DFT results

1. monoclinic Hf₃NZr in Cm: r²SCAN volume 19 Å³ per atom
2. hexagonal OPb₃Zr₅ in P6₃/mcm: GGA-PBEsol volume 20 Å³ per atom
3. wurtz-stannite AgCd₂GaS₄: r2SCAN+rVV10 volume 23 Å³ per atom; vs lab value: volume = 23.30 Å³/atom (293 K, diffraction)
4. orthorhombic NbRuSi in Ima2: r²SCAN volume 15 Å³ per atom